DFT results

- CuO [P42/mmc]: PBE+D3(BJ) electronic DOS in a window of about ±0.2 eV centered on the Fermi energy 0.546 states/eV per atom, Fermi-surface average of vF 3.024 10⁵ m/s
- TaAl [P4/mmm], +2% uniaxial deformation along [001]: PET-OMat-S (machine-learned potential) energy relative to the unstrained structure 4.131 meV per atom, σ_uniaxial (tensile > 0) 3.996 GPa
- GaP [R-3m]: LAK computed energy gap 1.49 eV [observed: GaP (phase not stated): band gap = 2.26 eV (indirect, approximate)]
- MgPb3 [P-6m2]: PBE elastic constant C13 29.79 GPa, elastic constant C33 49.34 GPa, elastic constant C44 5.01 GPa, ν_VRH 0.401, polycrystalline P-wave velocity 2.315 km s⁻¹, polycrystalline transverse sound velocity 0.940 km s⁻¹
- InGaAl2N4 [P3m1], +1% uniaxial strain along [1-100], other dimensions held: PBEsol hole effective mass (harmonic mean over directions) 0.666 m_e, energy relative to the unstrained structure 1.040 meV per atom, σ_uniaxial (tensile > 0) 2.998 GPa
- ordered In0.5Al0.5P [R3m], (0001) biaxial strain, ε∥ = +2%, ε⊥ = 0: r2SCAN hole effective mass (harmonic mean over directions) 0.320 m_e
- rock-salt HfN: PBEsol (remark: without LO-TO splitting) highest-frequency Γ mode without LO–TO splitting 503 cm⁻¹
- PbZn5SeTe5 [P3m1]: PET-MAD-S 1.6 (machine-learned potential) volume per atom 29.9 Å^3/atom
- Ge2ScInS5 [P3m1]: rVV10 (remark: without LO-TO splitting) highest-frequency Γ mode without LO–TO splitting 325 cm⁻¹
- MnVO4 [P21/c], +2.4% biaxial strain in the (010) plane, other dimensions held: PBE electronic DOS in a window of about ±0.4 eV centered on the Fermi energy 0.318 states/eV per atom, spin polarisation near the Fermi level 73.32 %, maximum spin magnetic moment on a single atom 2.852 Bohr magnetons, energy relative to the unstrained structure 16.22 meV per atom, mean biaxial stress (tension positive) 10.54 GPa
- HfSiN2O [P21]: PBE+U computed direct band gap 3.620 eV
- MgS2 [R-3m], input structure in space group R-3m: r2SCAN heat of formation -1.03 eV/atom
- LiCuGa2S4 [Aem2]: PBE+D3(BJ) (remark: doubtful: it includes the strain energy of another functional's geometry) heat of formation -0.84 eV/atom
- MnFeCoPd [P4mm]: r2SCAN electronic DOS in a window of about ±0.2 eV centered on the Fermi energy 0.644 states/eV per atom, Fermi-surface average of vF 3.440 10⁵ m/s, spin polarisation near the Fermi level -55.69 %, maximum spin magnetic moment on a single atom 3.532 Bohr magnetons
- ordered Sn0.125Si0.875C [Cm], at p = 9 GPa: GFN1-xTB (tight binding) computed direct band gap 2.338 eV
- LuInGa2O6 [R3]: MACE-MPA-0 (machine-learned potential) heat of formation -2.35 eV/atom
- Sb2S3 [R-3m]: r2SCAN+D3(BJ) computed energy gap 0.53 eV [observed: Sb2S3 (Pnma): band gap = 1.7 eV (0 K)]
- In3GaSe4 [P3m1], -1% biaxial strain in the (11-20) plane: PBE+D3(BJ) volume per atom 27.8 Å^3/atom
- AlCu [P-6m2], +2.4% (0001) biaxial strain: EAM (force field) (remark: doubtful: it relaxed to a cell whose proportions differ from the given one's by over 8%) volume per atom 14.6 Å^3/atom [observed: unstrained AlCu (C2/m): volume = 14.03 Å³/atom (diffraction)]
- Ti4CN3 [P4/mmm]: PET-OMAD-S (machine-learned potential) elastic constant C44 145.2 GPa, ν_VRH 0.234, polycrystalline P-wave velocity 9.645 km s⁻¹, polycrystalline transverse sound velocity 5.681 km s⁻¹, ΘD (elastic) 887.7 K
- Nb3N5 [Cmcm], +3.6% uniaxial deformation along [100]: PBE longest N–X distance (X = first-shell neighbor) 2.296 Å, ⟨ε⊥⟩ -1.242 %
- ordered Sn0.25Si0.75O2 [C2]: WC electron band mass 0.83 m_e
- gamma′-Ni3Al [Pm-3m]: r2SCAN magnetic moment per atom 0.23 μ_B/atom [observed: saturation moment per atom = 0.0563 μB (magnetization measurement)]
- BaCd4La [F-43m]: PET-MAD-S 1.6 (machine-learned potential) heat of formation -0.33 eV/atom
- L11 PtAg [R-3m]: MACE-MPA-0 (machine-learned potential) volume per atom 16.4 Å^3/atom
- tetragonal BaTiO3 [P4mm], +2.4% biaxial strain in the (110) plane, other dimensions held: PBEsol (remark: doubtful) hole effective mass (harmonic mean over directions) 1.275 m_e
- filled skutterudite LaFe4P12: PBE magnetic moment per atom 0.00 μ_B/atom
- Hf4Al2CN [P-3m1]: r2SCAN electronic DOS in a window of about ±0.2 eV centered on the Fermi energy 0.344 states/eV per atom
- InGaZnO4 [R3m], +2% uniaxial deformation along [11-20]: PBEsol electron band mass 0.19 m_e [observed: unstrained InGaZnO4 (amorphous): electron mass = 0.34 m_e]
- Pb9TiO11 [P4], -1.5% biaxial strain in the (001) plane: PBE+D3(BJ) computed energy gap 1.69 eV
- TaNb2N3 [Cm], -0.8% (001) biaxial strain: PET-OMAD-S (machine-learned potential) volume per atom 10.5 Å^3/atom
- Li2NbBiO6 [R-3], +3% uniaxial deformation along [0001]: MS2 (remark: doubtful) hole effective mass (harmonic mean over directions) 1.947 m_e